Mo1 N2 W1 (P3m1) / r²SCAN / D(E) averaged from about 0.2 eV below to about 0.2 eV above EF: 0.310 states/eV per atom
Pt2Mo-type VNi2, under biaxial strain of -1.5% in the (100) plane, other dimensions fixed / r²SCAN (remark: doubtful: the average over energy may be far from the value at the Fermi level itself, and can even change the other way) / D(E) averaged from about 0.2 eV below to about 0.2 eV above EF: 0.819 states/eV per atom
Co1 Fe1 Ni1 Pt1 (Pmmm), (010)-plane biaxial strain: +1.6% / revTPSS / D(E) averaged from about 0.2 eV below to about 0.2 eV above EF: 0.549 states/eV per atom / Fermi-surface average of vF: 4.360 10⁵ m/s / spin polarisation in the vicinity of the Fermi level: -33.70 % / max. atomic spin moment ms: 2.923 μ_B
L10 iron palladium (P4/mmm) / GGA-PBE / D(E) averaged from about 0.2 eV below to about 0.2 eV above EF: 0.690 states/eV per atom / Fermi-surface average of vF: 4.634 10⁵ m/s / spin polarisation in the vicinity of the Fermi level: -61.87 % / max. atomic spin moment ms: 2.963 μ_B / direction-averaged Drude plasma frequency: 6.409 eV / ab-plane unscreened plasma frequency: 6.471 eV; vs measured: ordered moment = 3.01 μB (for Fe, extrapolated from room temperature to 0 K, by neutron diffraction)
Cd2 Hg2 Se1 Te3 (Pmmm) / GGA-PBE (remark: doubtful) / D(E) averaged from about 0.2 eV below to about 0.2 eV above EF: 0.424 states/eV per atom
B2 MgAg (Pm-3m) / vdW-DF-C09 / D(E) averaged from about 0.2 eV below to about 0.2 eV above EF: 0.277 states/eV per atom / Fermi-surface average of vF: 12.89 10⁵ m/s / Voigt–Reuss–Hill shear modulus: 37.17 GPa / polycrystalline Young's modulus (Hill): 96.10 GPa / stiffness matrix element C11: 98.78 GPa / Poisson's ratio (Voigt–Reuss–Hill average): 0.293; vs measured: C11 = 85 GPa
As3 Bi1 Co2 Ni2 (Pmm2), at a pressure of 20 GPa / r²SCAN / D(E) averaged from about 0.2 eV below to about 0.2 eV above EF: 0.522 states/eV per atom
dititanium nitride (R-3m) / r²SCAN / D(E) averaged from about 0.2 eV below to about 0.2 eV above EF: 0.807 states/eV per atom / Fermi-surface average of vF: 3.047 10⁵ m/s
B2 NiGa / GGA-PBEsol / D(E) averaged from about 0.2 eV below to about 0.2 eV above EF: 0.428 states/eV per atom / Voigt–Reuss–Hill shear modulus: 49.59 GPa / polycrystalline Young's modulus (Hill): 136.2 GPa / stiffness matrix element C11: 204.5 GPa / stiffness matrix element C12: 167.1 GPa / stiffness matrix element C44: 92.98 GPa
Mn2AlBi (Pmn21) / LAK / D(E) averaged from about 0.2 eV below to about 0.2 eV above EF: 0.527 states/eV per atom / spin polarisation in the vicinity of the Fermi level: -45.00 % / max. atomic spin moment ms: 3.734 μ_B
zirconium(III) nitride (P6_3/mmc), under biaxial strain of -4.5% in the (0001) plane, other dimensions fixed / r²SCAN / D(E) averaged from about 0.2 eV below to about 0.2 eV above EF: 0.264 states/eV per atom
Ca1 O6 Sr1 V2 (P4/mmm) / GGA-PBEsol / D(E) averaged from about 0.2 eV below to about 0.2 eV above EF: 0.315 states/eV per atom / spin polarisation in the vicinity of the Fermi level: 10.65 %